First-principles data

hexagonal lithium iodate by PET-OMAD-S (machine-learned potential) (remark: without LO-TO splitting) => ω_max(Γ) 731 cm⁻¹ [experimental value: highest zone-centre phonon = 848 cm⁻¹ (single crystal, E1 polar mode, Raman)]
CaF2-type cobalt disilicide, +2% strain applied along the [110] axis by PET-MAD-S 1.6 (machine-learned potential) (remark: without LO-TO splitting) => ω_max(Γ) 322 cm⁻¹
Mo2CSi in P-6m2 by PET-OMAD-S (machine-learned potential) (remark: without LO-TO splitting) => ω_max(Γ) 636 cm⁻¹
chalcopyrite AlGaP2 by PET-OMAD-S (machine-learned potential) (remark: without LO-TO splitting) => ω_max(Γ) 431 cm⁻¹
half-Heusler lithium zinc arsenide in No. 216 by DFT (PBEsol) (remark: without LO-TO splitting) => ω_max(Γ) 338 cm⁻¹
ZnCa2N2 in No. 139 by DFT (PBEsol) (remark: without LO-TO splitting) => ω_max(Γ) 679 cm⁻¹
MoW2Ta in No. 216 by PET-OMAD-S (machine-learned potential) (remark: without LO-TO splitting) => ω_max(Γ) 222 cm⁻¹
rock-salt HfC in Fm-3m, +1.5% shear strain between [001] and [110] by DFT (PBEsol) (remark: without LO-TO splitting) => ω_max(Γ) 457 cm⁻¹
CuRuTi2 in No. 123 by SevenNet-l3i5 (machine-learned potential) (remark: without LO-TO splitting) => ω_max(Γ) 269 cm⁻¹
AuCu3-type In3Sc, using the YIn3 cell parameters by PET-OMAD-S (machine-learned potential) (remark: without LO-TO splitting) => ω_max(Γ) 158 cm⁻¹
alpha-tin by DFT (PBE) (remark: without LO-TO splitting) => ω_max(Γ) 180 cm⁻¹ [experimental value: Sn (diamond cubic (alpha-Sn), Fd-3m): highest zone-centre phonon = 198 cm⁻¹ (film, 300 K, Raman spectroscopy)]
omega-phase titanium, at p = 6 GPa by DFT-LDA (remark: without LO-TO splitting) => ω_max(Γ) 234 cm⁻¹
2H-zinc(II) sulfide by DFT (PBEsol) (remark: without LO-TO splitting) => ω_max(Γ) 339 cm⁻¹ [experimental value: ZnS (F-43m): highest zone-centre phonon = 276.9 cm⁻¹ (inelastic neutron scattering at room temperature)]
Pb2Ni3O2 in No. 166 by PET-OMAD-S (machine-learned potential) (remark: without LO-TO splitting) => ω_max(Γ) 517 cm⁻¹
Bi2Mg2Sr in No. 164 by DFT (PBEsol) (remark: without LO-TO splitting) => ω_max(Γ) 226 cm⁻¹
rock-salt PbSe in Fm-3m by DFT (PBEsol) (remark: without LO-TO splitting) => ω_max(Γ) 49 cm⁻¹ [experimental value: zone-centre TO phonon = 44 cm⁻¹ (300 K)]